Simulation summary

SnCdMgGeO6 [R3, #146] by SevenNet-0 (machine-learned potential) → volume 11.4 Å³ per atom
ordered Si0.5Sn0.5 [P63mc, #186] by HSEsol → theoretical band gap 0.63 eV
W4VGe3Si7 [Cm, #8], -3.6% biaxial strain in the (100) plane, other dimensions held by DFT-PBEsol → mean distance to the nearest neighbour 2.521 Å, shortest distance from W to its first shell of neighbours 2.530 Å, longest distance from W to its first shell of neighbours 2.773 Å
PtIr [Cmmm, #65] by DFT-PBEsol → energy of formation 0.23 eV per atom
PbZrBa2O6 [Fm-3m, #225], +1.5% biaxial strain in the (111) plane by WC → hole mass (harmonic mean over directions) 1.348 m_e
L12 LaSn3 [Pm-3m], +0.75% uniaxial strain along [001] by DFT (LDA) → lowest optical phonon at the zone centre (negative if imaginary) 49.12 cm⁻¹
SrNaP [P-62m, #189], -0.5% biaxial strain in the (0001) plane by DFT-PBE → theoretical band gap 1.28 eV
ordered AlP0.25As0.75 [Pmm2, #25] by LAK → mean electron mass 0.33 electron masses
Nb5Si3 [I4/mcm, #140], +3% biaxial strain in the (001) plane by SCAN → density of states within about 0.4 eV of the Fermi level 0.411 states/eV per atom
tetragonal TaAgO3, on the lattice of NaTaO3 by DFT-PBE → theoretical band gap 1.62 eV
HfWCSi [R3m, #160] by DFT-r2SCAN → energy of formation -0.32 eV per atom
Li2InGaO4 [C2/m] by DFT-r2SCAN → theoretical smallest direct gap 3.773 eV
Ni3Pd3CoMn [Pmm2, #25] by PW91 → net moment 1.09 μB per atom
bct Sn [I4/mmm], +2.4% biaxial strain in the (110) plane by DFT-PBEsol → volume 26.9 Å³ per atom [measured: unstrained Sn (I4/mmm): volume = 29.51 Å³/atom (diffraction)]
ordered AlTe0.5Se0.5 [R3m, #160] by DFT (LDA) → mean electron mass 0.36 electron masses
Co3NiSi8 [I4/mmm] by SCAN → theoretical band gap 0.00 eV
HfSiO4 [P-6m2, #187], -2% biaxial strain in the (10-10) plane by SevenNet-0 (machine-learned potential) → volume 23.0 Å³ per atom [measured: unstrained HfSiO4 (I41/amd): volume = 10.73 Å³/atom (diffraction)]
Ti2CO2 [I-4m2, #119], at 8 GPa by DFT-PBE → change in volume -17.14 %
Al2NP [R3m, #160], +0.5% uniaxial strain along [11-20] by PBE+D3(BJ) (remark: without LO-TO splitting) → top optical phonon 646 cm⁻¹
SnZnNa2O4 [P1, #1] by DFT-PBEsol → theoretical band gap 1.37 eV
bcc Ru by DFT-r2SCAN → density of states within about 0.2 eV of the Fermi level 1.838 states/eV per atom, mean Fermi velocity 3.900 10⁵ m/s
Ga4InP3As2 [R3m, #160], +3% uniaxial strain along [0001] by DFT-PBE → energy relative to the unstrained cell 7.968 meV/atom, uniaxial stress, positive in tension 3.670 GPa
Pd3V [Fmmm, #69] by DFT-PBE → net moment 0.00 μB per atom
Co2PdPt [C2/m, #12] by DFT-PBEsol → density 13.48 g/cm³, mean distance to the nearest neighbour 2.604 Å, lattice constant a 8.603 Å, lattice constant b 2.652 Å, lattice constant c 4.601 Å, β of the conventional cell 100.2 °